Computed values

With PBEsol, we obtain for the (0001) surface of Cr3C2 [R-3c] (6.8 Å film) an E<sub>vac</sub> − E<sub>CBM</sub> of 5.8 eV.

Calculations on a neutral Mo interstitial in W3MoS2Se6 [P-6m2] (36-atom cell) with HSE06 (remark: doubtful) yield a total magnetization of the cell of 0.500 μB and a max. atomic spin moment m<sub>s</sub> of 0.124 μB.

Calculations on Mg<sub>2</sub>Au<sub>2</sub>Ag [P4/mbm, #127] with SevenNet-0 (machine-learned potential) yield a G<sub>Hill</sub> of 16.83 GPa, a VRH-averaged elastic modulus E of 46.81 GPa, a C<sub>11</sub> of 98.95 GPa, a C<sub>12</sub> of 80.11 GPa, a C<sub>13</sub> of 62.30 GPa and a C<sub>33</sub> of 69.70 GPa.

Calculations on LaYPt<sub>2</sub> [Amm2, #38] with PBEsol yield a density of states within about 0.4 eV of the Fermi energy of 0.656 states/eV per atom.

With PBEsol, we obtain for Y4N2STeSe [Cm] a harmonic average of the effective mass of holes over crystal directions of 0.396 mₑ, a median of the energy distribution of optical transitions of 4.722 eV and an energy relative to the composition-weighted average of Y<sub>4</sub>N<sub>2</sub>STe<sub>2</sub> and Y<sub>4</sub>N<sub>2</sub>SSe<sub>2</sub> in their C2/m forms of 6.599 meV atom⁻¹.

Calculations on a film, in (110) orientation, of FeIr<sub>4</sub>Zn (ca. 8 Å thick, outermost iron exchanged for cobalt) with BEEF-vdW yield a density of states within about 0.2 eV of the Fermi energy of 1.230 states/eV per atom, a spin polarisation of the electronic states near the Fermi level of -3.20 % and a max. atomic spin moment m<sub>s</sub> of 2.392 μB.

With PBEsol, we obtain for a neutral Sn vacancy defect (Vac<sub>Sn</sub>) (site 2 of 3) in In<sub>2</sub>Sn<sub>3</sub>S<sub>7</sub> [P2<sub>1</sub>/m, #11] (48-atom supercell, referenced to the pure elements) an E<sub>f</sub> of 1.6 eV.

Calculations on a neutral Cs vacancy defect (Vac<sub>Cs</sub>) (10-fold site) in Cs<sub>3</sub>MnCl<sub>5</sub> [I4/mcm, #140] (36-atom simulation cell) with r2SCAN yield a computed maximum gap around the Fermi energy of 3.136 eV and a computed E<sub>LUMO</sub> − E<sub>HOMO</sub> of 0.000 eV.

With PBEsol, we obtain for the Pt<sub>4</sub>Sn(101) surface [I4/m, #87] (10.2 Å thick film) a density of states within about 0.2 eV of the Fermi energy of 0.903 states/eV per atom.

Calculations on the Ca<sub>6</sub>NiSb<sub>2</sub>(10-10) surface [P-62m, #189] (14.2 Å thick film) with PBEsol+DMFT yield a max. long-lived d moment (PM state) of 0.020 μB, a largest instantaneous d-shell magnetic moment of 0.874 μB and a QP mass enhancement of 1.022.

Calculations on HfGe [Fm-3m, #225] with PBEsol yield a volume per atom of 19 Å³ per atom.

Calculations on the (010) surface of Co3NiCu3 [Imm2] (8.7 Å film) with BEEF-vdW yield a density of states within about 0.2 eV of the Fermi energy of 0.880 states/eV per atom, a spin polarisation of the electronic states near the Fermi level of -63.08 % and a max. atomic spin moment m<sub>s</sub> of 1.829 μB.

Calculations on the NaP(001) surface [P2<sub>1</sub>2<sub>1</sub>2<sub>1</sub>, #19] (15.1 Å thick film) with HSE06 yield an E<sub>vac</sub> − E<sub>CBM</sub> of 1.2 eV.

With r2SCAN, we obtain for a neutral Ga vacancy defect (Vac<sub>Ga</sub>) (site 3 of 4) in Ga<sub>4</sub>Al<sub>4</sub>P<sub>7</sub>As [R3m, #160] (48-atom simulation cell) an average nearest-neighbor outward relaxation at the defect site of -0.072 angstrom and a largest host-atom relaxation distance of 0.110 angstrom.

Calculations on the CrCu<sub>8</sub>(001) surface [I4/mmm, #139] (7.3 Å thick film) with r2SCAN yield a mean distance to the closest neighbouring atom of 2.484 angstrom, a separation of the film's two opposite outermost atomic planes of 5.816 angstrom and a shortest nearest-neighbor distance of 2.449 angstrom.

Calculations on HfTi<sub>2</sub>TaS<sub>2</sub>Te<sub>5</sub>Se [Pm, #6] with HSE06+D3(BJ) (remark: doubtful: it includes the strain energy of another functional's geometry) yield a formation energy of -1.0 eV atom⁻¹.

With PBEsol, we obtain for Mg incorporated on the Cu sublattice (Mg<sub>Cu</sub>) in Cu<sub>3</sub>SbS<sub>4</sub> [P-43m, #215] (1 out of 12) a substitution energy of -1.7 eV.

Calculations on the MgLaPt<sub>4</sub>Al<sub>2</sub>(11-20) surface [R-3m, #166] (10.7 Å thick film) with PET-OMAD-S (machine-learned potential) yield an E<sub>surf</sub> of 1.3 J/m^2.

With HSE06, we obtain for the Sc<sub>2</sub>PdAu(110) surface [P4/mmm, #123] (9.4 Å thick film) a computed band gap of 0.0 eV.

Calculations on wurtzite-stannite Cu<sub>2</sub>ZnSnS<sub>4</sub> with GW (G0W0 from r2SCAN) (remark: doubtful) yield a computed maximum gap around the Fermi energy of 0.487 eV.

With r2SCAN, we obtain for Ta incorporated on the Mo sublattice (Ta<sub>Mo</sub>) in Ti<sub>3</sub>Mo<sub>2</sub>Ni [P4/mmm, #123] (1 out of 8) a cell parameter a of 3.138 angstrom, a unit-cell parameter c of 9.205 angstrom, a doped-site bond distance d<sub>avg</sub>, averaged over the 14 nearest neighbours of 2.912 angstrom and a ΔV/V (per-atom volumes) of 1.021 %.

With PBEsol, we obtain for Mg<sub>2</sub>CdHgSe<sub>4</sub> [I-4, #82] a volume per atom of 27 Å³ per atom.

With PBEsol, we obtain for HoIn<sub>3</sub> [Pm-3m, #221] a magnetic moment per atom of 0.9 μB per atom.

With PBEsol, we obtain for the (101) surface of MoGeSi [P4/nmm] (12.4 Å film) an E<sub>vac</sub> − E<sub>F</sub> of 4.9 eV.

Calculations on Y<sub>2</sub>NiF<sub>8</sub> [C2/m, #12] with PBEsol yield a G<sub>Hill</sub> of 39.35 GPa, a VRH-averaged elastic modulus E of 103.7 GPa, a max. atomic spin moment m<sub>s</sub> of 1.677 μB, a Poisson's ratio (Hill) of 0.317, a speed of sound (longitudinal, polycrystalline) of 5.670 km/s and a transverse elastic wave velocity in the polycrystal of 2.933 km/s.

Calculations on the (110) surface of Rh2NiSn [Fm-3m] (6.5 Å film) with HSE06 (remark: doubtful: it includes the strain energy of another functional's geometry) yield an E<sub>surf</sub> of 1.1 J/m^2.

With r2SCAN, we obtain for the TiTaCN(11-20) surface [R3m, #160] (7.7 Å thick film) a mean distance to the closest neighbouring atom of 2.075 angstrom, a separation of the film's two opposite outermost atomic planes of 6.230 angstrom and a shortest nearest-neighbor distance of 2.008 angstrom.

Calculations on YScCu<sub>2</sub>O<sub>4</sub> [P-3m1, #164] with MACE-MPA-0+D3(BJ) (machine-learned potential) yield a lowest zone-centre optic mode frequency (negative when imaginary) of 35.63 cm⁻¹.

Calculations on Ag substituting for Ge in α-cristobalite GeO2 [P41212] (1 in 8) with HSE06 yield a computed maximum gap around the Fermi energy of 2.142 eV, a computed E<sub>LUMO</sub> − E<sub>HOMO</sub> of 0.623 eV, a total magnetization of the cell of 1 μB and a max. atomic spin moment m<sub>s</sub> of 0.301 μB. As measured, undoped GeO2 (rutile, P42/mnm) has a band gap of 4.6 eV (single crystal, spectroscopic ellipsometry).

With PET-MAD-S 1.6 (machine-learned potential), we obtain for the PtAg<sub>3</sub>(010) surface [C2/m, #12] (8.5 Å thick film) an E<sub>surf</sub> of 1.3 J/m^2.

With r2SCAN, we obtain for Ag<sub>4</sub>Sc<sub>4</sub>Cd<sub>3</sub>InAl<sub>4</sub> [Immm, #71] a computed band gap of 0.0 eV.

Calculations on Rh incorporated on the Al sublattice (Rh<sub>Al</sub>) in Ta<sub>3</sub>Al<sub>2</sub>C [P4<sub>1</sub>32, #213] (1 out of 8) with LDA (remark: doubtful: it includes the strain energy of another functional's geometry) yield a substitution energy of -1.0 eV.